{"compound": "BaTe4O9", "space_group": "C2/c", "method": "HSE", "volume [Å³ per atom]": 17.5, "lab value": "volume 16.88 Å³/atom (293 K, diffraction)"}
{"compound": "C15 YFe2", "space_group": "Fd-3m", "method": "B3LYP", "volume [Å³ per atom]": 18.5}
{"compound": "Heusler GaMnRu2", "space_group": "Fm-3m", "method": "vdW-DF2", "volume [Å³ per atom]": 14.4}
{"compound": "chromium(II) orthosilicate", "space_group": "Fddd", "method": "r²SCAN+D3", "remark": "D3 may have made this false", "volume [Å³ per atom]": 10.7, "lab value": "volume 10.89 Å³/atom (diffraction)"}
{"compound": "AgGdGe", "space_group": "P-62m", "method": "r²SCAN+D4", "volume [Å³ per atom]": 20.9, "lab value": "volume 20.92 Å³/atom (diffraction)"}
{"compound": "NiSO4·H2O", "space_group": "C2/c", "method": "revTPSS", "volume [Å³ per atom]": 9.7, "lab value": "volume 9.53 Å³/atom (diffraction)"}
{"compound": "FeBaF4", "space_group": "Cmc21", "method": "revPBE+D3", "volume [Å³ per atom]": 15.9, "lab value": "volume 15.33 Å³/atom (diffraction)"}
{"compound": "HgBa2S5", "space_group": "Pnma", "method": "revPBE", "volume [Å³ per atom]": 30.0, "lab value": "volume 27.67 Å³/atom (293 K, diffraction)"}
{"compound": "CrNaSi2O6", "space_group": "C2/c", "method": "BLYP", "volume [Å³ per atom]": 11.1, "lab value": "volume 10.47 Å³/atom (diffraction)"}
{"compound": "forsterite (magnesium orthosilicate)", "method": "HSEsol", "volume [Å³ per atom]": 10.1, "lab value": "volume 10.37 Å³/atom (295 K, diffraction)"}
{"compound": "tetragonal barium peroxide", "method": "BLYP", "volume [Å³ per atom]": 17.8, "lab value": "volume 16.52 Å³/atom (diffraction)"}
{"compound": "tarapacaite (potassium chromate)", "method": "revTPSS", "volume [Å³ per atom]": 17.2, "lab value": "volume 16.84 Å³/atom (diffraction)"}